{"compound": "tetragonal Ba2SnPbO6", "space_group": "P4/mmm", "method": "r2SCAN meta-GGA", "density [g/cm³]": 7.740, "mean distance to the nearest neighbour [Å]": 2.252, "lattice constant a [Å]": 4.210, "lattice constant c [Å]": 8.433, "mean distance from the Sn site to its 4 nearest neighbours [Å]": 2.070}
{"compound": "cubic Ba2ZnWO6", "space_group": "Fm-3m", "system": "ε_[110] = +1.2%, uniaxial", "method": "GLLB-SC", "remark": "doubtful", "mean electron effective mass [m_e]": 2.02}
{"compound": "trigonal NbSi5C6", "space_group": "P3m1", "method": "r2SCAN meta-GGA", "volume [Å³/atom]": 11.0}
{"compound": "orthorhombic Al3B5N8", "space_group": "Pmm2", "method": "HSE06 hybrid DFT", "calculated band gap [eV]": 4.87}
{"compound": "orthorhombic BP", "space_group": "Fmm2", "method": "PBE+D3(BJ)", "density of states within about 0.2 eV of the Fermi level [states/eV per atom]": 0.032, "energy relative to the zinc blende structure [meV/atom]": 489.7}
{"compound": "Sb2Te3", "system": "sheet", "method": "RPBE", "ionization energy [eV]": 4.71}
{"compound": "tetragonal TaSbS5", "space_group": "I4mm", "method": "GGA-PBE", "volume [Å³/atom]": 36.4}
{"compound": "ZrSi", "space_group": "Pm-3m", "method": "GGA-PBEsol", "volume [Å³/atom]": 17.7, "experiment": "ZrSi (Cmcm): volume = 17.49 Å³/atom (diffraction)"}